Simulation summary

hybrid DFT (HSE06) gives a (100) thin film of CaCuP2 (around 10 Å in thickness, indices relative to the ordered structure's axes, outermost Ca exchanged for Y) (remark: doubtful) a density of states within about 0.2 eV of the Fermi energy of 0.208 states/eV per atom.
r2SCAN+D3(BJ) gives hexagonal WMoS2Se2 [P-6m2] a calculated max. energy gap near EF of 0.298 eV and a calculated energy of the lowest unoccupied state relative to the highest occupied state of 0.298 eV. In experiments on WMoS2Se2 (alloy, P63/mmc), the optical gap is 1.74 eV (nanostructure, UV-Vis absorbance).